Relaxed structures from a DFT study of Si on Se's site in GeSe (Pnma)

They can include metastable forms and reference structures, such as a clean host or a free molecule. Learned potentials proposed many of the starting structures, and made any amorphous part.

A periodic cell (Ge24Se23Si, charge +2), relaxed in r2SCAN+rVV10 with forces of up to 0.13 eV/Å left:
48
Lattice="0 -3.7969 -9.0978 0 -11.3908 0 -10.9665 0 -4.5489" pbc="T T T"
Se -9.487 -4.758 -11.459
Se -9.341 -8.521 -11.442
Se -9.353 -12.531 -11.302
Ge -6.803 -8.181 -10.894
Ge -7.085 -4.455 -10.791
Ge -5.83 -12.038 -10.438
Si -7.718 -13.516 -9.83
Ge -1.396 -12.367 -9.619
Ge -1.309 -8.661 -9.542
Ge -1.426 -4.709 -9.513
Se -6.863 -10.091 -9.199
Se -7.272 -6.401 -9.12
Se -3.786 -8.608 -9.01
Se -3.897 -12.457 -8.852
Se -3.896 -4.797 -8.941
Ge -9.305 -10.485 -8.811
Ge -9.691 -6.759 -8.506
Ge -10.528 -3.147 -8.202
Se -8.551 -12.795 -7.71
Ge -4.129 -10.424 -7.272
Ge -4.157 -6.754 -7.304
Ge -4.155 -3.058 -7.077
Se -9.201 -8.696 -6.931
Se -1.639 -10.49 -6.752
Se -1.631 -2.894 -6.8
Se -1.649 -6.702 -6.741
Se -9.49 -4.922 -6.708
Ge -6.74 -8.528 -6.241
Ge -6.935 -4.618 -6.24
Ge -6.191 -12.278 -5.942
Ge -1.282 -12.386 -5.139
Ge -1.394 -4.781 -5.127
Ge -1.289 -8.574 -5.034
Se -3.886 -4.713 -4.711
Se -7.055 -6.589 -4.559
Se -7.123 -10.392 -4.515
Se -3.784 -8.58 -4.498
Se -7.172 -2.776 -4.498
Se -3.833 -12.358 -4.435
Ge -9.642 -10.5 -4.066
Ge -9.687 -2.838 -4.066
Ge -9.496 -6.68 -3.952
Ge -4.222 -6.653 -2.901
Ge -4.224 -2.962 -2.902
Ge -4.172 -10.39 -2.767
Se -1.708 -10.48 -2.167
Se -1.74 -6.709 -2.166
Se -1.691 -2.899 -2.117

A periodic cell (Ge24Se23Si, charge +1, atomic moments summing to 0.6 μB), relaxed in r2SCAN+rVV10:
48
Lattice="0 -3.7969 -9.0978 0 -11.3908 0 -10.9665 0 -4.5489" pbc="T T T"
Ge -9.477 -6.537 -12.999
Se -9.428 -12.254 -11.653
Se -9.231 -8.506 -11.452
Se -9.216 -4.447 -11.344
Ge -7.003 -12.477 -11.064
Ge -6.756 -8.675 -10.829
Ge -5.951 -4.917 -10.323
Si -7.698 -3.219 -9.922
Ge -1.405 -4.731 -9.659
Ge -1.395 -12.307 -9.639
Ge -1.396 -8.51 -9.609
Se -7.191 -10.626 -9.249
Se -7.026 -6.801 -9.089
Se -3.838 -12.35 -8.983
Se -3.817 -8.563 -8.951
Se -3.869 -4.729 -8.822
Ge -9.63 -10.504 -8.608
Ge -9.563 -6.634 -8.624
Ge -9.671 -2.908 -8.46
Ge -4.115 -10.47 -7.286
Ge -4.088 -6.753 -7.16
Ge -4.128 -2.745 -7.188
Se -9.286 -8.543 -6.974
Se -9.26 -12.377 -6.895
Se -9.315 -4.756 -6.851
Se -1.621 -10.44 -6.728
Se -1.582 -6.642 -6.745
Se -1.65 -2.841 -6.732
Ge -6.778 -12.274 -6.28
Ge -6.791 -8.488 -6.322
Ge -6.824 -4.632 -6.306
Ge -1.297 -8.538 -5.056
Ge -1.313 -12.342 -5.032
Ge -1.295 -4.725 -5.038
Se -7.144 -6.561 -4.665
Se -7.174 -10.382 -4.621
Se -3.806 -4.808 -4.586
Se -3.845 -12.349 -4.549
Se -3.805 -8.578 -4.55
Se -7.076 -2.771 -4.547
Ge -9.658 -6.52 -4.176
Ge -9.695 -10.393 -4.142
Ge -4.223 -10.463 -2.876
Ge -4.231 -6.683 -2.876
Ge -4.329 -2.878 -2.93
Se -1.766 -10.447 -2.204
Se -1.755 -6.614 -2.201
Se -1.87 -2.819 -2.164

A periodic cell (Ge24Se23Si, charge +2), relaxed in r2SCAN+rVV10 with forces of up to 0.11 eV/Å left:
48
Lattice="0 -3.7969 -9.0978 0 -11.3908 0 -10.9665 0 -4.5489" pbc="T T T"
Se -9.377 -8.441 -11.609
Se -9.355 -12.358 -11.478
Se -9.447 -4.651 -11.517
Ge -6.755 -11.93 -11.441
Ge -6.895 -8.222 -11.045
Ge -7.212 -4.237 -10.431
Ge -1.369 -12.464 -9.582
Ge -1.318 -4.691 -9.594
Se -7.006 -10.255 -9.519
Ge -1.348 -8.659 -9.513
Se -7.25 -6.459 -9.214
Se -3.946 -12.434 -9.13
Se -3.845 -8.606 -9.135
Se -3.839 -4.832 -9.125
Ge -9.381 -10.566 -8.881
Ge -9.692 -6.821 -8.646
Ge -10.837 -3.185 -8.398
Si -7.9 -3.365 -8.127
Ge -4.172 -2.933 -7.532
Se -8.726 -12.628 -7.355
Ge -4.233 -10.484 -7.449
Ge -4.245 -6.729 -7.403
Se -9.178 -8.685 -7.014
Se -9.513 -4.785 -6.989
Se -1.718 -10.5 -6.88
Se -1.711 -6.687 -6.809
Se -1.801 -2.933 -6.799
Ge -6.211 -4.195 -6.487
Ge -6.433 -12.187 -6.193
Ge -6.741 -8.462 -6.24
Ge -1.379 -12.343 -5.177
Ge -1.269 -8.621 -5.165
Ge -1.48 -4.84 -5.184
Se -7.067 -10.377 -4.589
Se -6.961 -2.694 -4.595
Se -3.803 -12.438 -4.528
Se -3.716 -8.641 -4.511
Se -7.056 -6.618 -4.457
Se -3.808 -4.875 -4.404
Ge -9.574 -10.403 -4.156
Ge -9.518 -2.74 -4.211
Ge -9.588 -6.673 -4.105
Ge -4.122 -10.53 -2.815
Ge -4.032 -6.838 -2.775
Ge -4.217 -2.941 -2.836
Se -1.607 -10.502 -2.257
Se -1.604 -6.755 -2.14
Se -1.705 -2.903 -2.116

A periodic cell (Ge24Se23Si), relaxed in r2SCAN+rVV10 with forces of up to 0.11 eV/Å left:
48
Lattice="0 -3.7969 -9.0978 0 -11.3908 0 -10.9665 0 -4.5489" pbc="T T T"
Ge -9.481 -6.534 -12.958
Se -9.359 -12.234 -11.647
Se -9.225 -8.526 -11.453
Se -9.095 -4.438 -11.296
Ge -6.911 -12.451 -11.049
Ge -6.75 -8.667 -10.793
Ge -5.884 -4.844 -10.342
Si -7.596 -3.154 -9.82
Ge -1.47 -12.312 -9.585
Ge -1.417 -8.508 -9.609
Ge -1.412 -4.751 -9.64
Se -7.188 -10.6 -9.192
Se -7.022 -6.762 -9.081
Se -3.895 -12.383 -8.936
Se -3.826 -8.574 -8.924
Se -3.838 -4.735 -8.765
Ge -9.565 -6.632 -8.66
Ge -9.643 -10.503 -8.605
Ge -9.704 -2.888 -8.593
Ge -4.131 -10.476 -7.252
Ge -4.044 -6.763 -7.114
Ge -4.097 -2.79 -7.096
Se -9.337 -8.528 -6.973
Se -9.377 -12.375 -6.88
Se -9.394 -4.726 -6.914
Se -1.52 -6.688 -6.782
Se -1.627 -10.475 -6.731
Se -1.595 -2.83 -6.714
Ge -6.906 -12.278 -6.355
Ge -6.839 -8.489 -6.403
Ge -6.927 -4.606 -6.422
Ge -1.272 -8.561 -5.077
Ge -1.203 -4.738 -5.052
Ge -1.318 -12.346 -4.986
Se -7.118 -6.535 -4.758
Se -7.165 -10.382 -4.661
Se -3.785 -8.58 -4.558
Se -3.702 -4.811 -4.602
Se -7.116 -2.78 -4.612
Se -3.859 -12.368 -4.544
Ge -9.604 -6.54 -4.201
Ge -9.647 -10.409 -4.088
Ge -4.231 -10.477 -2.887
Ge -4.233 -6.665 -2.912
Ge -4.425 -2.91 -2.949
Se -1.797 -10.451 -2.169
Se -1.781 -6.637 -2.178
Se -1.951 -2.817 -2.142

A periodic cell (Ge48Se47Si, charge +1, atomic moments summing to 0.6 μB), relaxed in r2SCAN+rVV10:
96
Lattice="-10.9665 0 9.0978 10.9665 0 9.0978 0 11.3908 9.0978" pbc="T T T"
Se -1.624 0.949 2.306
Si 3.316 0.621 3.826
Ge -1.338 2.836 4.02
Ge 1.354 4.706 5.112
Ge 1.259 0.903 5.221
Ge -4.157 0.937 6.288
Se 1.634 2.809 6.831
Se 1.625 6.627 6.827
Se -1.657 0.938 6.897
Se -1.611 4.725 6.899
Ge 4.129 2.81 7.399
Ge -1.377 2.824 8.604
Ge -1.342 6.623 8.609
Se -7.137 0.97 9.048
Se 3.834 0.926 9.113
Se 3.861 4.726 9.071
Se -3.887 2.836 9.153
Se 7.099 2.84 9.158
Se -3.845 6.623 9.17
Ge -9.654 0.988 9.595
Ge 1.324 0.937 9.661
Ge 1.354 4.754 9.659
Ge 1.542 8.663 9.793
Ge -4.16 0.923 10.811
Ge 6.833 0.942 10.877
Ge -4.158 4.721 10.882
Ge 6.83 4.746 10.856
Ge -4.098 8.532 10.871
Se -9.417 2.939 11.189
Se -1.666 0.93 11.422
Se 1.6 2.836 11.354
Se -1.641 4.718 11.446
Se 1.691 6.671 11.367
Se -1.585 8.545 11.42
Se 1.778 10.727 11.499
Ge -6.955 2.727 11.749
Ge 4.109 2.804 11.905
Ge -6.86 6.549 11.925
Ge 4.195 6.574 11.939
Ge 4.988 10.281 12.425
Ge -1.377 6.633 13.134
Ge -1.343 10.458 13.119
Ge -1.419 2.828 13.156
Se 3.848 0.916 13.622
Se -7.143 4.604 13.583
Se 3.869 4.695 13.618
Se -7.104 8.479 13.628
Se -3.93 2.81 13.728
Se 7.125 2.838 13.702
Se -3.884 6.639 13.675
Se 7.125 6.627 13.743
Se 3.955 8.408 13.704
Se -3.863 10.441 13.679
Ge 1.381 8.565 14.137
Ge 1.35 0.93 14.192
Ge 1.351 4.744 14.155
Ge 6.849 4.71 15.427
Ge -4.162 4.761 15.394
Ge -4.132 8.543 15.379
Ge 6.831 8.413 15.547
Ge -4.123 1.034 15.558
Se 1.626 6.667 15.829
Se 1.608 2.851 15.874
Se -1.647 4.749 15.945
Se -1.625 8.54 15.936
Se 1.572 10.404 15.927
Se -1.624 0.946 15.992
Se 9.335 8.53 16.005
Ge 4.12 2.857 16.442
Ge 4.145 6.657 16.44
Ge -6.848 10.464 16.436
Ge -6.831 6.629 16.462
Ge 4.076 10.466 16.463
Ge -1.37 6.648 17.646
Ge -1.356 2.874 17.667
Ge -1.362 10.416 17.669
Ge 9.595 10.442 17.72
Se 3.839 4.773 18.13
Se -3.89 6.616 18.213
Se -7.022 8.562 18.171
Se 3.867 8.56 18.15
Se -3.876 10.422 18.212
Se 7.088 10.437 18.255
Ge 1.335 4.834 18.619
Ge 1.362 8.538 18.741
Ge -4.174 8.54 19.89
Se 1.608 6.637 20.424
Se -1.631 4.752 20.528
Se -1.676 8.535 20.532
Se 1.591 10.422 20.462
Ge 4.104 10.392 21.027
Ge -1.347 6.638 22.24
Ge -1.326 10.431 22.162
Se -3.88 10.439 22.998
Ge 1.37 8.506 23.291
Se 1.614 10.41 24.991

A periodic cell (Ge48Se47Si, charge +2), relaxed in r2SCAN+rVV10:
96
Lattice="-10.9665 0 9.0978 10.9665 0 9.0978 0 11.3908 9.0978" pbc="T T T"
Se -1.68 0.912 2.233
Ge -1.382 2.796 3.947
Si 3.207 1.596 4.103
Ge 0.455 0.687 5.32
Se 2.206 2.515 6.124
Ge -4.189 0.937 6.193
Se 1.696 6.563 6.725
Se -1.538 4.716 6.775
Se -1.623 0.94 6.937
Ge 4.707 2.834 7.625
Ge -1.291 6.673 8.432
Ge -1.322 2.935 8.588
Se -3.816 6.679 8.963
Se -7.109 0.925 9.098
Se 3.911 0.928 9.11
Se -3.828 2.857 9.059
Se 3.917 4.759 9.091
Se 7.083 2.851 9.16
Ge 1.377 8.473 9.53
Ge 1.395 1.005 9.619
Ge 1.398 4.707 9.607
Ge -9.614 0.902 9.663
Ge -4.112 4.798 10.698
Ge -4.152 8.52 10.694
Ge 6.776 0.877 10.798
Ge -4.108 0.989 10.797
Ge 6.853 4.779 10.89
Se -1.601 0.972 11.338
Se -1.583 4.765 11.316
Se 1.629 6.619 11.279
Se -1.639 8.509 11.332
Se 1.486 10.351 11.261
Se 1.629 2.861 11.363
Se -9.265 2.581 11.571
Ge -6.746 6.801 11.831
Ge 4.133 2.889 11.925
Ge 4.117 6.723 11.925
Ge 3.831 10.673 12.127
Ge -5.991 3.037 12.252
Ge -1.259 2.879 12.967
Ge -1.429 10.4 12.992
Ge -1.304 6.638 13.052
Se 3.875 0.971 13.609
Se 7.099 2.824 13.631
Se 3.876 4.795 13.614
Se -6.897 4.981 13.572
Se -7.086 8.614 13.583
Se 7.123 6.634 13.651
Se -3.807 6.658 13.672
Se 3.763 8.624 13.665
Se -3.88 10.421 13.654
Se -3.83 2.873 13.761
Ge -9.404 4.745 13.974
Ge 1.38 0.943 14.192
Ge 1.386 4.719 14.197
Ge 1.276 8.447 14.268
Ge 6.856 8.54 15.343
Ge -4.09 0.908 15.409
Ge 6.902 4.733 15.361
Ge -4.097 4.846 15.431
Ge -4.133 8.534 15.384
Se 9.371 8.576 15.846
Se -1.606 0.974 15.915
Se 1.645 2.838 15.9
Se -1.612 4.749 15.958
Se 1.624 6.561 15.96
Se -1.634 8.526 15.987
Se 1.483 10.344 15.973
Ge 4.143 6.632 16.443
Ge 4.033 10.511 16.377
Ge 4.14 2.812 16.489
Ge -6.78 6.652 16.46
Ge -6.826 10.451 16.472
Ge -1.34 2.844 17.627
Ge 9.634 10.441 17.596
Ge -1.338 6.636 17.687
Ge -1.35 10.366 17.737
Se 3.86 8.598 18.069
Se 7.112 10.444 18.128
Se 3.957 4.73 18.199
Se -7.089 8.547 18.163
Se -3.857 10.457 18.223
Se -3.837 6.651 18.27
Ge 1.356 8.562 18.698
Ge 1.538 4.647 18.898
Ge -4.132 8.567 19.956
Se 1.693 6.646 20.429
Se 1.62 10.476 20.384
Se -1.585 4.721 20.488
Se -1.622 8.553 20.512
Ge 4.135 10.496 20.977
Ge -1.343 6.645 22.204
Ge -1.377 10.472 22.187
Se -3.905 10.488 22.744
Ge 1.385 8.524 23.272
Se 1.642 10.43 24.983

A periodic cell (Ge48Se47Si, charge +2), relaxed in r2SCAN+rVV10:
96
Lattice="-10.9665 0 9.0978 10.9665 0 9.0978 0 11.3908 9.0978" pbc="T T T"
Se -1.662 0.992 2.277
Ge -1.405 2.902 3.993
Ge 0.12 0.686 5.267
Si 3.189 0.469 5.595
Ge -4.276 0.985 6.211
Se 2.087 2.522 6.34
Se 1.689 6.575 6.686
Se -1.535 4.752 6.855
Se -1.74 0.945 6.999
Ge 4.439 3 7.479
Ge -1.301 2.942 8.631
Ge -1.276 6.665 8.554
Se -7.109 0.913 9.073
Se 4.082 1.094 9.101
Se -3.799 2.854 9.144
Se 7.128 2.869 9.133
Se 3.914 4.883 9.102
Se -3.796 6.638 9.167
Ge 1.505 1.033 9.561
Ge 1.42 4.792 9.639
Ge -9.61 0.952 9.663
Ge 1.381 8.601 9.68
Ge 6.789 0.952 10.847
Ge -4.052 4.739 10.842
Ge 6.83 4.78 10.827
Ge -4.088 0.958 10.89
Ge -4.11 8.498 10.905
Se 1.691 2.894 11.32
Se -1.568 0.962 11.397
Se -9.306 2.803 11.415
Se 1.641 6.683 11.352
Se 1.529 10.499 11.432
Ge -6.773 3.187 11.487
Se -1.579 4.739 11.458
Se -1.577 8.516 11.472
Ge -6.857 6.873 11.694
Ge 4.188 2.961 11.942
Ge 4.152 6.763 11.922
Ge 3.855 10.892 12.384
Ge -1.518 10.473 13.01
Ge -1.328 2.821 13.142
Ge -1.316 6.616 13.212
Se -6.959 4.864 13.344
Se -7.089 8.62 13.546
Se 3.889 1.026 13.617
Se 3.91 4.848 13.64
Se -3.871 2.826 13.722
Se 7.085 2.893 13.678
Se -3.828 6.642 13.707
Se 7.135 6.659 13.717
Se 3.865 8.669 13.667
Se -3.915 10.454 13.68
Ge -9.398 4.702 13.945
Ge 1.394 0.999 14.185
Ge 1.428 4.788 14.232
Ge 1.368 8.44 14.174
Ge -4.03 0.917 15.321
Ge -4.099 4.763 15.43
Ge 6.896 4.773 15.442
Ge -4.114 8.519 15.424
Ge 6.854 8.555 15.424
Se 1.514 10.477 15.744
Se 1.644 2.879 15.923
Se -1.638 0.928 16.015
Se -1.59 4.746 15.966
Se 1.692 6.652 15.981
Se -1.605 8.56 15.982
Se 9.371 8.562 15.982
Ge 4.862 10.979 16.346
Ge -6.814 6.737 16.45
Ge -6.868 10.459 16.428
Ge 4.128 2.843 16.528
Ge 4.193 6.791 16.604
Ge -1.335 2.866 17.679
Ge -1.319 6.646 17.675
Ge 9.69 10.41 17.721
Ge -1.388 10.364 17.79
Se -3.838 6.669 18.218
Se -7.106 8.606 18.17
Se 3.901 8.646 18.178
Se 3.871 4.698 18.323
Se 7.207 10.396 18.348
Se -3.873 10.451 18.259
Ge 1.438 8.617 18.676
Ge 1.303 4.74 18.824
Ge -4.136 8.537 19.953
Se 1.578 6.706 20.439
Se 1.648 10.543 20.375
Se -1.612 4.779 20.5
Se -1.618 8.554 20.504
Ge 4.139 10.534 20.977
Ge -1.332 6.678 22.228
Ge -1.289 10.451 22.185
Se -3.826 10.447 22.766
Ge 1.384 8.541 23.241
Se 1.616 10.453 24.957

A periodic cell (Ge24Se23Si, charge +2), relaxed in r2SCAN+rVV10:
48
Lattice="0 -3.7969 -9.0978 0 -11.3908 0 -10.9665 0 -4.5489" pbc="T T T"
Ge -9.786 -10.442 -13.022
Se -9.463 -8.404 -11.488
Se -9.349 -4.632 -11.453
Se -9.292 -12.324 -11.377
Ge -6.721 -11.814 -11.188
Ge -6.989 -8.132 -10.923
Ge -5.436 -4.541 -10.796
Si -7.702 -4.22 -9.833
Ge -1.462 -8.524 -9.552
Ge -1.388 -4.771 -9.585
Ge -1.476 -12.357 -9.516
Se -7.106 -10.144 -9.354
Se -3.973 -12.416 -9.052
Se -3.932 -8.54 -9.03
Se -7.461 -6.428 -9.012
Se -3.907 -4.758 -8.818
Ge -9.526 -10.471 -8.668
Ge -9.611 -3.061 -8.53
Ge -9.923 -6.688 -8.265
Ge -4.22 -10.479 -7.394
Ge -4.205 -2.769 -7.211
Se -8.95 -12.411 -7.136
Ge -4.188 -6.819 -7.131
Se -1.695 -10.496 -6.82
Se -9.337 -8.652 -6.787
Se -1.638 -6.686 -6.829
Se -1.693 -2.884 -6.782
Se -9.444 -4.713 -6.631
Ge -6.574 -12.256 -6.214
Ge -6.842 -8.449 -6.187
Ge -6.914 -4.624 -6.178
Ge -1.243 -8.571 -5.183
Ge -1.233 -12.374 -5.145
Ge -1.262 -4.785 -5.12
Se -3.748 -12.395 -4.59
Se -3.793 -8.566 -4.594
Se -3.752 -4.843 -4.586
Se -7.038 -10.39 -4.534
Se -7.114 -2.739 -4.516
Se -7.203 -6.581 -4.426
Ge -9.537 -10.35 -4.067
Ge -9.604 -2.754 -4.139
Ge -3.944 -10.505 -2.984
Ge -4.136 -6.689 -2.915
Ge -4.209 -2.897 -2.876
Se -1.63 -10.486 -2.153
Se -1.764 -2.82 -2.153
Se -1.749 -6.689 -2.121

A periodic cell (Ge48Se47Si, charge +2), relaxed in r2SCAN+rVV10:
96
Lattice="-10.9665 0 9.0978 10.9665 0 9.0978 0 11.3908 9.0978" pbc="T T T"
Se -1.605 0.974 2.301
Ge -1.355 2.865 4.032
Ge 1.419 4.734 5.011
Ge 1.297 0.78 5.09
Ge -4.134 0.963 6.266
Se 1.781 2.79 6.638
Se -1.627 0.973 6.842
Se -1.589 4.76 6.835
Se 1.673 6.636 6.76
Ge 4.225 2.874 7.4
Ge -1.308 2.858 8.521
Ge -1.332 6.647 8.549
Se -7.074 0.925 9.095
Se 3.862 1.014 9.123
Se -3.856 2.887 9.125
Se 7.132 2.855 9.137
Se 3.886 4.784 9.07
Se -3.843 6.638 9.157
Ge 1.377 4.771 9.624
Ge 1.465 8.539 9.604
Ge -9.571 0.999 9.672
Ge 1.36 1.046 9.673
Ge -3.965 0.907 10.655
Ge 6.847 4.778 10.791
Ge 6.85 0.963 10.86
Ge -4.087 4.766 10.872
Ge -4.099 8.565 10.857
Se 1.622 6.675 11.325
Se 1.642 10.461 11.345
Se -1.6 0.937 11.4
Se 1.615 2.933 11.391
Se -1.615 4.737 11.433
Se -1.595 8.556 11.398
Se -9.275 2.819 11.453
Ge -6.758 3.215 11.556
Ge 4.125 2.951 11.936
Ge -6.846 6.811 11.864
Ge 4.087 6.779 11.947
Si 3.295 10.948 12.996
Ge -1.365 6.665 13.118
Ge -1.318 10.47 13.093
Ge -1.4 2.853 13.162
Se -7.048 4.822 13.466
Se 3.878 1.034 13.635
Se 3.864 4.87 13.645
Se -7.096 8.628 13.624
Se -3.899 2.829 13.693
Se 7.111 2.866 13.668
Se -3.858 6.657 13.653
Se 7.075 6.672 13.704
Se -3.834 10.462 13.668
Se 3.684 8.699 13.773
Ge 1.389 0.987 14.215
Ge 1.374 4.774 14.261
Ge 1.126 8.493 14.46
Ge -4.122 8.553 15.34
Ge 6.857 4.733 15.39
Ge -4.116 4.772 15.38
Ge 6.792 8.454 15.491
Ge -4.091 1.1 15.561
Se 1.661 2.866 15.934
Se -1.589 4.723 15.895
Se -1.602 8.528 15.931
Se -1.586 0.964 15.989
Se 9.304 8.567 15.972
Se 1.633 6.59 16.078
Se 1.485 10.463 16.07
Ge -6.784 6.663 16.442
Ge -6.834 10.471 16.424
Ge 4.167 2.858 16.539
Ge 4.017 10.523 16.493
Ge 4.144 6.711 16.581
Ge -1.34 6.605 17.621
Ge -1.282 10.442 17.606
Ge -1.317 2.88 17.66
Ge 9.591 10.454 17.712
Se -3.83 6.569 18.092
Se -7.027 8.562 18.148
Se -3.804 10.416 18.119
Se 3.868 8.631 18.205
Se 7.091 10.465 18.232
Se 3.841 4.728 18.323
Ge 1.337 8.608 18.77
Ge 1.266 4.777 18.866
Ge -4.156 8.506 19.833
Se -1.62 4.78 20.531
Se 1.592 6.723 20.493
Se -1.657 8.563 20.518
Se 1.608 10.513 20.459
Ge 4.129 10.538 21.024
Ge -5.459 10.652 21.041
Ge -1.375 6.676 22.242
Ge -1.288 10.429 22.17
Se -3.832 10.512 22.97
Ge 1.376 8.568 23.293
Se 1.629 10.465 25.012

A periodic cell (Ge24Se23Si, charge +2), relaxed in r2SCAN+rVV10:
48
Lattice="0 -3.7969 -9.0978 0 -11.3908 0 -10.9665 0 -4.5489" pbc="T T T"
Ge -9.496 -10.553 -12.951
Se -9.522 -4.78 -11.676
Se -9.274 -8.53 -11.448
Se -9.386 -12.626 -11.306
Ge -6.782 -8.253 -10.889
Ge -7.207 -4.432 -10.875
Ge -6.067 -12.006 -10.411
Si -7.839 -13.646 -9.83
Ge -1.367 -12.439 -9.65
Ge -1.245 -8.657 -9.611
Ge -1.367 -4.772 -9.602
Se -7.23 -6.327 -9.265
Se -7.006 -10.113 -9.113
Se -3.858 -4.846 -9.093
Se -3.948 -12.43 -8.973
Se -3.732 -8.63 -9.039
Ge -9.502 -10.392 -8.593
Ge -9.687 -6.578 -8.563
Ge -9.962 -2.799 -8.251
Ge -4.144 -6.741 -7.382
Ge -4.153 -10.448 -7.308
Ge -4.256 -3.038 -7.342
Se -9.134 -12.248 -6.851
Se -9.2 -8.461 -6.931
Se -1.672 -10.553 -6.759
Se -1.658 -6.716 -6.788
Se -9.284 -4.747 -6.832
Se -1.766 -2.913 -6.812
Ge -6.626 -12.304 -6.157
Ge -6.711 -8.463 -6.229
Ge -6.759 -4.68 -6.176
Ge -1.275 -4.795 -5.171
Ge -1.396 -12.452 -5.103
Ge -1.281 -8.615 -5.105
Se -7.129 -10.39 -4.578
Se -3.869 -12.441 -4.467
Se -3.753 -8.633 -4.52
Se -7.056 -6.62 -4.487
Se -3.757 -4.824 -4.533
Se -7.189 -2.815 -4.523
Ge -9.664 -10.483 -4.222
Ge -9.69 -2.965 -4.159
Ge -4.064 -6.738 -2.871
Ge -4.156 -10.513 -2.811
Ge -4.108 -2.987 -2.808
Se -1.677 -10.507 -2.229
Se -1.608 -6.752 -2.208
Se -1.602 -2.92 -2.175

A periodic cell (Ge24Se23Si, charge +1, atomic moments summing to 0.5 μB), relaxed in r2SCAN+rVV10:
48
Lattice="0 -3.7969 -9.0978 0 -11.3908 0 -10.9665 0 -4.5489" pbc="T T T"
Se -9.302 -8.528 -11.56
Se -9.423 -4.729 -11.457
Se -9.145 -12.379 -11.415
Ge -6.835 -8.375 -10.904
Ge -6.615 -12.366 -10.588
Ge -7.169 -4.469 -10.447
Ge -1.343 -4.746 -9.654
Ge -1.356 -8.69 -9.601
Se -7.074 -10.292 -9.234
Se -3.826 -8.629 -9.057
Se -7.284 -6.59 -9.103
Se -3.81 -4.861 -9.085
Se -3.818 -12.446 -9.031
Ge -9.529 -10.511 -8.771
Si -7.467 -2.521 -8.782
Ge -9.762 -6.822 -8.529
Ge -10.501 -3.203 -8.372
Ge -4.125 -10.529 -7.37
Ge -4.151 -6.752 -7.369
Ge -4.127 -2.983 -7.382
Se -8.946 -12.6 -7.334
Se -9.323 -8.711 -6.907
Se -1.635 -10.53 -6.776
Se -1.654 -6.733 -6.767
Se -9.527 -4.907 -6.803
Se -1.644 -2.939 -6.812
Ge -6.998 -4.453 -6.616
Ge -6.822 -8.507 -6.344
Ge -6.492 -12.285 -6.19
Ge -1.402 -4.83 -5.152
Ge -1.361 -12.413 -5.125
Ge -1.332 -8.636 -5.062
Se -7.091 -6.542 -4.783
Se -7.135 -2.812 -4.668
Se -3.844 -12.451 -4.552
Se -7.056 -10.417 -4.59
Se -3.83 -4.838 -4.562
Se -3.827 -8.637 -4.544
Ge -9.494 -6.74 -4.081
Ge -9.613 -2.819 -4.108
Ge -9.531 -10.411 -4.04
Ge -4.252 -10.521 -2.855
Ge -4.253 -6.767 -2.88
Ge -4.187 -2.967 -2.899
Se -1.723 -10.515 -2.259
Se -1.755 -6.739 -2.216
Se -1.669 -2.941 -2.207
Ge -1.338 -8.635 -0.564

A periodic cell (Ge24Se23Si, charge +1, atomic moments summing to 0.5 μB), relaxed in r2SCAN+rVV10 with forces of up to 0.11 eV/Å left:
48
Lattice="0 -3.7969 -9.0978 0 -11.3908 0 -10.9665 0 -4.5489" pbc="T T T"
Se -9.321 -8.519 -11.505
Se -9.186 -12.335 -11.424
Se -9.383 -4.704 -11.418
Ge -6.831 -8.367 -10.911
Ge -6.66 -12.302 -10.636
Ge -7.136 -4.479 -10.369
Ge -1.322 -12.422 -9.599
Ge -1.315 -8.611 -9.601
Ge -1.358 -4.786 -9.616
Se -7.066 -10.262 -9.218
Se -7.263 -6.6 -9.079
Se -3.802 -12.435 -9.007
Se -3.787 -8.624 -9.013
Se -3.827 -4.83 -9.019
Si -7.475 -2.435 -8.795
Ge -9.506 -10.498 -8.696
Ge -10.012 -3.248 -8.647
Ge -9.763 -6.827 -8.481
Ge -4.107 -10.524 -7.339
Ge -4.127 -6.741 -7.329
Ge -4.124 -2.948 -7.328
Se -8.873 -12.556 -7.236
Se -9.29 -8.691 -6.845
Se -9.482 -4.859 -6.823
Se -1.639 -10.519 -6.726
Se -1.642 -6.704 -6.729
Se -1.644 -2.922 -6.748
Ge -6.961 -4.563 -6.442
Ge -6.789 -8.498 -6.285
Ge -6.4 -12.281 -6.074
Ge -1.346 -12.413 -5.058
Ge -1.348 -4.804 -5.077
Ge -1.321 -8.614 -5.038
Se -7.105 -6.536 -4.702
Se -7.134 -2.827 -4.582
Se -3.829 -12.429 -4.466
Se -7.037 -10.398 -4.516
Se -3.799 -8.622 -4.485
Se -3.789 -4.814 -4.478
Ge -9.627 -2.821 -4.064
Ge -9.525 -10.402 -4.03
Ge -9.552 -6.702 -4.049
Ge -4.178 -10.498 -2.786
Ge -4.165 -6.737 -2.814
Ge -4.148 -2.945 -2.776
Se -1.666 -10.509 -2.2
Se -1.686 -6.722 -2.169
Se -1.665 -2.905 -2.191
